DFT results

When KNaCaSiS4 (#4) (temperature: 300) is calculated with Boltzmann equation in r2SCAN, the mean lattice thermal conductivity in r2SCAN at 300 K is 0.68 W/(m K), the lattice thermal conductivity in its worst direction at 300 K by the Boltzmann equation in r2SCAN is 0.49 W/(m K), the ratio of the best direction's lattice thermal conductivity to the worst's at 300 K by the Boltzmann equation in r2SCAN is 1.74, the mean width of the phonons, as a share of their frequency, at 300 K by the Boltzmann equation in r2SCAN is 5.30 % and the share of the lattice thermal conductivity that is tunnelling between modes at 300 K by the Boltzmann equation in r2SCAN is 50.84 %.
When ZnGa2SnN4 (#31) (temperature: 300) is calculated with Boltzmann equation in r2SCAN, the mean lattice thermal conductivity in r2SCAN at 300 K is 66.9 W/(m K), the lattice thermal conductivity in its worst direction at 300 K by the Boltzmann equation in r2SCAN is 62.37 W/(m K), the ratio of the best direction's lattice thermal conductivity to the worst's at 300 K by the Boltzmann equation in r2SCAN is 1.13, the mean width of the phonons, as a share of their frequency, at 300 K by the Boltzmann equation in r2SCAN is 0.33 % and the share of the lattice thermal conductivity that is tunnelling between modes at 300 K by the Boltzmann equation in r2SCAN is 0.22 %.
We ran Boltzmann equation in r2SCAN on beta-lead(II) tellurite (temperature: 300) and found that its mean lattice thermal conductivity in r2SCAN at 300 K is 0.74 W/(m K), its lattice thermal conductivity in its worst direction at 300 K by the Boltzmann equation in r2SCAN is 0.72 W/(m K), its ratio of the best direction's lattice thermal conductivity to the worst's at 300 K by the Boltzmann equation in r2SCAN is 1.08, its mean width of the phonons, as a share of their frequency, at 300 K by the Boltzmann equation in r2SCAN is 6.60 % and its share of the lattice thermal conductivity that is tunnelling between modes at 300 K by the Boltzmann equation in r2SCAN is 39.41 %.
We ran Boltzmann equation in r2SCAN on CdGa4P4S (#160) (temperature: 300) and found that its mean lattice thermal conductivity in r2SCAN at 300 K is 23.0 W/(m K), its lattice thermal conductivity in its worst direction at 300 K by the Boltzmann equation in r2SCAN is 11.11 W/(m K), its ratio of the best direction's lattice thermal conductivity to the worst's at 300 K by the Boltzmann equation in r2SCAN is 2.61, its mean width of the phonons, as a share of their frequency, at 300 K by the Boltzmann equation in r2SCAN is 0.65 % and its share of the lattice thermal conductivity that is tunnelling between modes at 300 K by the Boltzmann equation in r2SCAN is 0.49 %.
When chalcopyrite zinc germanium diarsenide (temperature: 300) is calculated with Boltzmann equation in r2SCAN, the mean lattice thermal conductivity in r2SCAN at 300 K is 19.6 W/(m K), the lattice thermal conductivity in its worst direction at 300 K by the Boltzmann equation in r2SCAN is 19.35 W/(m K), the ratio of the best direction's lattice thermal conductivity to the worst's at 300 K by the Boltzmann equation in r2SCAN is 1.04, the mean width of the phonons, as a share of their frequency, at 300 K by the Boltzmann equation in r2SCAN is 0.69 % and the share of the lattice thermal conductivity that is tunnelling between modes at 300 K by the Boltzmann equation in r2SCAN is 1.25 %. Experimentally, ZnGeAs2 (I-42d) has a thermal conductivity of 0.11 W/(cm K) (300 K).
When zinc-blende beryllium selenide (temperature: 300) is calculated with Boltzmann equation in r2SCAN, the mean lattice thermal conductivity in r2SCAN at 300 K is 100.0 W/(m K), the lattice thermal conductivity in its worst direction at 300 K by the Boltzmann equation in r2SCAN is 99.98 W/(m K), the ratio of the best direction's lattice thermal conductivity to the worst's at 300 K by the Boltzmann equation in r2SCAN is 1.00, the mean width of the phonons, as a share of their frequency, at 300 K by the Boltzmann equation in r2SCAN is 0.20 % and the share of the lattice thermal conductivity that is tunnelling between modes at 300 K by the Boltzmann equation in r2SCAN is 0.34 %.
We ran Boltzmann equation in r2SCAN on SiTe2 (Fdd2) (temperature: 300) and found that its mean lattice thermal conductivity in r2SCAN at 300 K is 0.30 W/(m K), its lattice thermal conductivity in its worst direction at 300 K by the Boltzmann equation in r2SCAN is 0.22 W/(m K), its ratio of the best direction's lattice thermal conductivity to the worst's at 300 K by the Boltzmann equation in r2SCAN is 1.71, its mean width of the phonons, as a share of their frequency, at 300 K by the Boltzmann equation in r2SCAN is 5.86 % and its share of the lattice thermal conductivity that is tunnelling between modes at 300 K by the Boltzmann equation in r2SCAN is 37.10 %.
We ran Boltzmann equation in r2SCAN on Mg5Al6O14 (#10) (temperature: 300) and found that its mean lattice thermal conductivity in r2SCAN at 300 K is 13.0 W/(m K), its lattice thermal conductivity in its worst direction at 300 K by the Boltzmann equation in r2SCAN is 9.06 W/(m K), its ratio of the best direction's lattice thermal conductivity to the worst's at 300 K by the Boltzmann equation in r2SCAN is 2.22, its mean width of the phonons, as a share of their frequency, at 300 K by the Boltzmann equation in r2SCAN is 1.43 % and its share of the lattice thermal conductivity that is tunnelling between modes at 300 K by the Boltzmann equation in r2SCAN is 7.97 %.
When MgSi8C8 (#166) (temperature: 300) is calculated with Boltzmann equation in r2SCAN, the mean lattice thermal conductivity in r2SCAN at 300 K is 107.62 W/(m K), the lattice thermal conductivity in its worst direction at 300 K by the Boltzmann equation in r2SCAN is 48.35 W/(m K), the ratio of the best direction's lattice thermal conductivity to the worst's at 300 K by the Boltzmann equation in r2SCAN is 2.84, the mean width of the phonons, as a share of their frequency, in r2SCAN at 300 K is 0.2 % and the share of the lattice thermal conductivity that is tunnelling between modes at 300 K by the Boltzmann equation in r2SCAN is 0.00 %.
When Ac2Hf2O5S2 (#139) (temperature: 300) is calculated with Boltzmann equation in r2SCAN, the mean lattice thermal conductivity in r2SCAN at 300 K is 10.1 W/(m K), the lattice thermal conductivity in its worst direction at 300 K by the Boltzmann equation in r2SCAN is 5.69 W/(m K), the ratio of the best direction's lattice thermal conductivity to the worst's at 300 K by the Boltzmann equation in r2SCAN is 2.15, the mean width of the phonons, as a share of their frequency, at 300 K by the Boltzmann equation in r2SCAN is 1.52 % and the share of the lattice thermal conductivity that is tunnelling between modes at 300 K by the Boltzmann equation in r2SCAN is 2.23 %.
When MgSiF6 (R-3) (temperature: 300) is calculated with Boltzmann equation in r2SCAN, the mean lattice thermal conductivity in r2SCAN at 300 K is 7.6 W/(m K), the lattice thermal conductivity in its worst direction at 300 K by the Boltzmann equation in r2SCAN is 6.66 W/(m K), the ratio of the best direction's lattice thermal conductivity to the worst's at 300 K by the Boltzmann equation in r2SCAN is 1.42, the mean width of the phonons, as a share of their frequency, at 300 K by the Boltzmann equation in r2SCAN is 1.46 % and the share of the lattice thermal conductivity that is tunnelling between modes at 300 K by the Boltzmann equation in r2SCAN is 3.35 %.
We ran Boltzmann equation in r2SCAN on Mg2SbN3 (#44) (temperature: 300) and found that its mean lattice thermal conductivity in r2SCAN at 300 K is 55.5 W/(m K), its lattice thermal conductivity in its worst direction at 300 K by the Boltzmann equation in r2SCAN is 43.69 W/(m K), its ratio of the best direction's lattice thermal conductivity to the worst's at 300 K by the Boltzmann equation in r2SCAN is 1.75, its mean width of the phonons, as a share of their frequency, at 300 K by the Boltzmann equation in r2SCAN is 0.42 % and its share of the lattice thermal conductivity that is tunnelling between modes at 300 K by the Boltzmann equation in r2SCAN is 0.26 %.
When ZnGaON (#156) (temperature: 300) is calculated with Boltzmann equation in r2SCAN, the mean lattice thermal conductivity in r2SCAN at 300 K is 70.3 W/(m K), the lattice thermal conductivity in its worst direction at 300 K by the Boltzmann equation in r2SCAN is 61.45 W/(m K), the ratio of the best direction's lattice thermal conductivity to the worst's at 300 K by the Boltzmann equation in r2SCAN is 1.22, the mean width of the phonons, as a share of their frequency, at 300 K by the Boltzmann equation in r2SCAN is 0.74 % and the share of the lattice thermal conductivity that is tunnelling between modes at 300 K by the Boltzmann equation in r2SCAN is 0.09 %.
We ran Boltzmann equation in r2SCAN on Cs2NaP3O9 (#198) (temperature: 300) and found that its mean lattice thermal conductivity in r2SCAN at 300 K is 0.39 W/(m K), its lattice thermal conductivity in its worst direction at 300 K by the Boltzmann equation in r2SCAN is 0.39 W/(m K), its ratio of the best direction's lattice thermal conductivity to the worst's at 300 K by the Boltzmann equation in r2SCAN is 1.00, its mean width of the phonons, as a share of their frequency, at 300 K by the Boltzmann equation in r2SCAN is 6.80 % and its share of the lattice thermal conductivity that is tunnelling between modes at 300 K by the Boltzmann equation in r2SCAN is 59.00 %.
We ran Boltzmann equation in r2SCAN on Ag2BiZn2AlTe2O12 (#142) (temperature: 300) and found that its mean lattice thermal conductivity in r2SCAN at 300 K is 1.7 W/(m K), its lattice thermal conductivity in its worst direction at 300 K by the Boltzmann equation in r2SCAN is 1.40 W/(m K), its ratio of the best direction's lattice thermal conductivity to the worst's at 300 K by the Boltzmann equation in r2SCAN is 1.31, its mean width of the phonons, as a share of their frequency, in r2SCAN at 300 K is 3.7 % and its share of the lattice thermal conductivity that is tunnelling between modes at 300 K by the Boltzmann equation in r2SCAN is 33.19 %.
We ran Boltzmann equation in r2SCAN on rutile tin(IV) oxide (#136) (temperature: 300) and found that its mean lattice thermal conductivity in r2SCAN at 300 K is 46.1 W/(m K), its lattice thermal conductivity in its worst direction at 300 K by the Boltzmann equation in r2SCAN is 39.26 W/(m K), its ratio of the best direction's lattice thermal conductivity to the worst's at 300 K by the Boltzmann equation in r2SCAN is 1.52, its mean width of the phonons, as a share of their frequency, at 300 K by the Boltzmann equation in r2SCAN is 0.67 % and its share of the lattice thermal conductivity that is tunnelling between modes at 300 K by the Boltzmann equation in r2SCAN is 0.33 %. As measured, SnO2 (P42/mnm) has a thermal conductivity of 30.3 W/(m K) (ceramic, 311 K, 98% SnO2, bulk density 6.62 g/cm3).
We ran Boltzmann equation in r2SCAN on zircon-type ZrSiO4 (temperature: 300) and found that its mean lattice thermal conductivity in r2SCAN at 300 K is 21.1 W/(m K), its lattice thermal conductivity in its worst direction at 300 K by the Boltzmann equation in r2SCAN is 19.75 W/(m K), its ratio of the best direction's lattice thermal conductivity to the worst's at 300 K by the Boltzmann equation in r2SCAN is 1.20, its mean width of the phonons, as a share of their frequency, at 300 K by the Boltzmann equation in r2SCAN is 0.89 % and its share of the lattice thermal conductivity that is tunnelling between modes at 300 K by the Boltzmann equation in r2SCAN is 1.73 %. In the lab, it shows a thermal conductivity of 0.05 W/(cm K) (zircon, ceramic).
We ran Boltzmann equation in r2SCAN on NdYbHf2Si8C3N11 (#1) (temperature: 300) and found that its mean lattice thermal conductivity in r2SCAN at 300 K is 2.21 W/(m K), its lattice thermal conductivity in its worst direction at 300 K by the Boltzmann equation in r2SCAN is 1.93 W/(m K), its ratio of the best direction's lattice thermal conductivity to the worst's at 300 K by the Boltzmann equation in r2SCAN is 1.22, its mean width of the phonons, as a share of their frequency, in r2SCAN at 300 K is 2.9 % and its share of the lattice thermal conductivity that is tunnelling between modes at 300 K by the Boltzmann equation in r2SCAN is 20.75 %.
When LaFe6Pd2TlSb24 (#148) (temperature: 300) is calculated with Boltzmann equation in r2SCAN, the mean lattice thermal conductivity in r2SCAN at 300 K is 2.32 W/(m K), the lattice thermal conductivity in its worst direction at 300 K by the Boltzmann equation in r2SCAN is 2.31 W/(m K), the ratio of the best direction's lattice thermal conductivity to the worst's at 300 K by the Boltzmann equation in r2SCAN is 1.01, the mean width of the phonons, as a share of their frequency, at 300 K by the Boltzmann equation in r2SCAN is 0.85 % and the share of the lattice thermal conductivity that is tunnelling between modes at 300 K by the Boltzmann equation in r2SCAN is 10.25 %.
When CaTiAu2Sn2 (#122) (temperature: 300) is calculated with Boltzmann equation in r2SCAN, the mean lattice thermal conductivity in r2SCAN at 300 K is 4.73 W/(m K), the lattice thermal conductivity in its worst direction at 300 K by the Boltzmann equation in r2SCAN is 4.69 W/(m K), the ratio of the best direction's lattice thermal conductivity to the worst's at 300 K by the Boltzmann equation in r2SCAN is 1.02, the mean width of the phonons, as a share of their frequency, at 300 K by the Boltzmann equation in r2SCAN is 0.90 % and the share of the lattice thermal conductivity that is tunnelling between modes at 300 K by the Boltzmann equation in r2SCAN is 3.00 %.
We ran Boltzmann equation in r2SCAN on Mg2Ge3O8 (#186) (temperature: 300) and found that its mean lattice thermal conductivity in r2SCAN at 300 K is 13.3 W/(m K), its lattice thermal conductivity in its worst direction at 300 K by the Boltzmann equation in r2SCAN is 9.31 W/(m K), its ratio of the best direction's lattice thermal conductivity to the worst's at 300 K by the Boltzmann equation in r2SCAN is 1.65, its mean width of the phonons, as a share of their frequency, at 300 K by the Boltzmann equation in r2SCAN is 1.30 % and its share of the lattice thermal conductivity that is tunnelling between modes at 300 K by the Boltzmann equation in r2SCAN is 4.00 %.
When Li3Ag5Si4P8 (#3) (temperature: 300) is calculated with Boltzmann equation in r2SCAN, the mean lattice thermal conductivity in r2SCAN at 300 K is 0.97 W/(m K), the lattice thermal conductivity in its worst direction at 300 K by the Boltzmann equation in r2SCAN is 0.88 W/(m K), the ratio of the best direction's lattice thermal conductivity to the worst's at 300 K by the Boltzmann equation in r2SCAN is 1.25, the mean width of the phonons, as a share of their frequency, at 300 K by the Boltzmann equation in r2SCAN is 6.30 % and the share of the lattice thermal conductivity that is tunnelling between modes at 300 K by the Boltzmann equation in r2SCAN is 27.00 %.
We ran Boltzmann equation in r2SCAN on half-Heusler YNiBi (#216) (temperature: 300) and found that its mean lattice thermal conductivity in r2SCAN at 300 K is 7.4 W/(m K), its lattice thermal conductivity in its worst direction at 300 K by the Boltzmann equation in r2SCAN is 7.40 W/(m K), its ratio of the best direction's lattice thermal conductivity to the worst's at 300 K by the Boltzmann equation in r2SCAN is 1.00, its mean width of the phonons, as a share of their frequency, at 300 K by the Boltzmann equation in r2SCAN is 0.77 % and its share of the lattice thermal conductivity that is tunnelling between modes at 300 K by the Boltzmann equation in r2SCAN is 0.91 %.
When lithium trisilicate (Li2Si3O7) (#36) (temperature: 300) is calculated with Boltzmann equation in r2SCAN, the mean lattice thermal conductivity in r2SCAN at 300 K is 3.6 W/(m K), the lattice thermal conductivity in its worst direction at 300 K by the Boltzmann equation in r2SCAN is 3.14 W/(m K), the ratio of the best direction's lattice thermal conductivity to the worst's at 300 K by the Boltzmann equation in r2SCAN is 1.44, the mean width of the phonons, as a share of their frequency, at 300 K by the Boltzmann equation in r2SCAN is 3.30 % and the share of the lattice thermal conductivity that is tunnelling between modes at 300 K by the Boltzmann equation in r2SCAN is 18.00 %.
We ran Boltzmann equation in r2SCAN on TiPdPb (#42) (temperature: 300) and found that its mean lattice thermal conductivity in r2SCAN at 300 K is 1.65 W/(m K), its lattice thermal conductivity in its worst direction at 300 K by the Boltzmann equation in r2SCAN is 1.56 W/(m K), its ratio of the best direction's lattice thermal conductivity to the worst's at 300 K by the Boltzmann equation in r2SCAN is 1.13 and its mean width of the phonons, as a share of their frequency, at 300 K by the Boltzmann equation in r2SCAN is 1.60 %.
We ran Boltzmann equation in r2SCAN on NbBO4 (I41/amd) (temperature: 300) and found that its mean lattice thermal conductivity in r2SCAN at 300 K is 38.4 W/(m K), its lattice thermal conductivity in its worst direction at 300 K by the Boltzmann equation in r2SCAN is 34.55 W/(m K), its ratio of the best direction's lattice thermal conductivity to the worst's at 300 K by the Boltzmann equation in r2SCAN is 1.34, its mean width of the phonons, as a share of their frequency, at 300 K by the Boltzmann equation in r2SCAN is 0.65 % and its share of the lattice thermal conductivity that is tunnelling between modes at 300 K by the Boltzmann equation in r2SCAN is 1.21 %.
We ran Boltzmann equation in r2SCAN on DyAlWO6 (Pna21) (temperature: 300) and found that its mean lattice thermal conductivity in r2SCAN at 300 K is 7.23 W/(m K), its lattice thermal conductivity in its worst direction at 300 K by the Boltzmann equation in r2SCAN is 5.58 W/(m K), its ratio of the best direction's lattice thermal conductivity to the worst's at 300 K by the Boltzmann equation in r2SCAN is 1.56, its mean width of the phonons, as a share of their frequency, in r2SCAN at 300 K is 1.4 % and its share of the lattice thermal conductivity that is tunnelling between modes at 300 K by the Boltzmann equation in r2SCAN is 6.63 %.
We ran Boltzmann equation in r2SCAN on dicalcium silicide (Ca2Si) (#225) (temperature: 300) and found that its mean lattice thermal conductivity in r2SCAN at 300 K is 8.94 W/(m K), its lattice thermal conductivity in its worst direction at 300 K by the Boltzmann equation in r2SCAN is 8.94 W/(m K), its ratio of the best direction's lattice thermal conductivity to the worst's at 300 K by the Boltzmann equation in r2SCAN is 1.00, its mean width of the phonons, as a share of their frequency, at 300 K by the Boltzmann equation in r2SCAN is 2.10 % and its share of the lattice thermal conductivity that is tunnelling between modes at 300 K by the Boltzmann equation in r2SCAN is 2.00 %.
We ran Boltzmann equation in r2SCAN on BeAlAsTe (#156) (temperature: 300) and found that its mean lattice thermal conductivity in r2SCAN at 300 K is 49.8 W/(m K), its lattice thermal conductivity in its worst direction at 300 K by the Boltzmann equation in r2SCAN is 37.68 W/(m K), its ratio of the best direction's lattice thermal conductivity to the worst's at 300 K by the Boltzmann equation in r2SCAN is 1.48, its mean width of the phonons, as a share of their frequency, at 300 K by the Boltzmann equation in r2SCAN is 0.33 % and its share of the lattice thermal conductivity that is tunnelling between modes at 300 K by the Boltzmann equation in r2SCAN is 0.03 %.
When half-Heusler HfPtGe (temperature: 300) is calculated with Boltzmann equation in r2SCAN, the mean lattice thermal conductivity in r2SCAN at 300 K is 18.6 W/(m K), the lattice thermal conductivity in its worst direction at 300 K by the Boltzmann equation in r2SCAN is 18.57 W/(m K), the ratio of the best direction's lattice thermal conductivity to the worst's at 300 K by the Boltzmann equation in r2SCAN is 1.00, the mean width of the phonons, as a share of their frequency, at 300 K by the Boltzmann equation in r2SCAN is 0.36 % and the share of the lattice thermal conductivity that is tunnelling between modes at 300 K by the Boltzmann equation in r2SCAN is 0.56 %.
We ran Boltzmann equation in r2SCAN on InGa3N4 (P-4m2) (temperature: 300) and found that its mean lattice thermal conductivity in r2SCAN at 300 K is 92.2 W/(m K), its lattice thermal conductivity in its worst direction at 300 K by the Boltzmann equation in r2SCAN is 65.08 W/(m K), its ratio of the best direction's lattice thermal conductivity to the worst's at 300 K by the Boltzmann equation in r2SCAN is 1.63, its mean width of the phonons, as a share of their frequency, at 300 K by the Boltzmann equation in r2SCAN is 0.20 % and its share of the lattice thermal conductivity that is tunnelling between modes at 300 K by the Boltzmann equation in r2SCAN is 0.00 %. Experimentally, In0.25Ga0.75N (alloy, P63mc) has a thermal conductivity of 2.8 W/(m K) (film, 608 nm, 295 K, time-domain thermoreflectance).
When cadmium monosulfide (CdS) (#160) (temperature: 300) is calculated with Boltzmann equation in r2SCAN, the mean lattice thermal conductivity in r2SCAN at 300 K is 10.4 W/(m K), the lattice thermal conductivity in its worst direction at 300 K by the Boltzmann equation in r2SCAN is 10.30 W/(m K), the ratio of the best direction's lattice thermal conductivity to the worst's at 300 K by the Boltzmann equation in r2SCAN is 1.02, the mean width of the phonons, as a share of their frequency, at 300 K by the Boltzmann equation in r2SCAN is 0.80 % and the share of the lattice thermal conductivity that is tunnelling between modes at 300 K by the Boltzmann equation in r2SCAN is 1.76 %. Experiment gives CdS (P63mc) a thermal conductivity of 20 W/(m K) (283 K, handbook value).